Simulation summary

| compound | space group | case | functional | remark | result | measured |
|---|---|---|---|---|---|---|
| Ba₂HgAuAs₂ | P-6m2 | - | GGA-PBEsol | - | calculated band gap 0.00 eV | - |
| Ca₄SeSF₄ | Cmmm | - | GGA-PBEsol | - | mean electron mass 0.60 m_e | - |
| Be2CdHgSe4 | I-4 | - | GGA-PBEsol | - | volume 21.8 Å³/atom | - |
| TiGeN₂O | Cc | - | GGA-PBEsol | - | volume 15.4 Å³/atom | - |
| BeZn₃S₄ | P-43m | - | GGA-PBEsol | without LO-TO splitting | top optical phonon 510 cm-1 | - |
| AgCuGa₂O₄ | P-6m2 | - | HSE06 hybrid DFT | - | energy of formation -1.36 eV/atom | - |
| TiSiC₂ | P-4m2 | - | HSE06 hybrid DFT | - | calculated smallest direct gap 1.545 eV | - |
| Y₃SbS₂ | Immm | - | MACE-MPA-0 (machine-learned potential) | without LO-TO splitting | top optical phonon 235 cm-1 | - |
| LiCuAl₂Se₄ | I-42m | - | GGA-PBEsol | without LO-TO splitting | top optical phonon 407 cm-1 | - |
| WRu₂Ag | Ama2 | - | GGA-PBEsol | - | volume 14.5 Å³/atom | - |
| SrIrCuZn | R3m | -1% uniaxial strain along [1-100] | r2SCAN meta-GGA | - | density of states within about 0.2 eV of the Fermi level 0.424 states/eV per atom; mean Fermi velocity 5.065 10⁵ m/s; energy relative to the unstrained cell 0.890 meV/atom; uniaxial stress, positive in tension -1.366 GPa | - |
| Pd₂Ni | I4/mmm | +3% uniaxial strain along [001], other dimensions held | GGA-PBEsol | - | net moment 0.47 μB/atom | - |
| BaS₂ | Immm | - | N12 | - | volume 29.6 Å³/atom | BaS2 (C2/c): volume 29.04 Å³/atom (diffraction) |
| Cd₄MgTe₅ | Imm2 | - | GGA-PBEsol | without LO-TO splitting | top optical phonon 250 cm-1 | - |
| Pb₃CdSe₄ | C2/m | -1.5% biaxial strain in the (010) plane | r2SCAN meta-GGA | doubtful | static permittivity 109.9 | - |
| Hf₂TiZrN₄ | P2/m | - | optB86b-vdW | doubtful: it includes the strain energy of another functional's geometry | energy of formation -1.96 eV/atom | - |
| MgHgZn₂S₄ | I-42m | - | WC | - | volume 21.5 Å³/atom | - |
| TaRu | Cmmm | - | DFT-LDA | - | density of states within about 0.2 eV of the Fermi level 0.867 states/eV per atom; mean Fermi velocity 4.561 10⁵ m/s | - |
| InGa₅Sb₆ | R3 | -2% biaxial strain in the (0001) plane | PET-OMAD-S (machine-learned potential) | without LO-TO splitting | top optical phonon 223 cm-1 | - |
| La₂AlNiO₆ | C2/m | - | HSE06 hybrid DFT | - | largest spin moment on one atom 0.908 μB | - |
| Sn2Sb2Te5 | Cm | - | r2SCAN meta-GGA | without LO-TO splitting | top optical phonon 134 cm-1 | - |
| Ba3Zr2PbO9 | P-3m1 | -0.75% biaxial strain in the (0001) plane | MACE-MPA-0 (machine-learned potential) | - | volume 15.6 Å³/atom | - |
| Mg₂CdHg₄S₇ | R3m | +1% biaxial strain in the (0001) plane | HSE06 hybrid DFT | - | lattice constant a 4.180 Å; lattice constant c 70.03 Å; density 5.584 g/cm³; mean distance to the nearest neighbour 2.522 Å; shortest distance from Cd to its first shell of neighbours 2.552 Å; longest distance from Cd to its first shell of neighbours 2.560 Å | - |
| PdSiTe | F-43m | - | r2SCAN-L | - | calculated band gap 0.00 eV | - |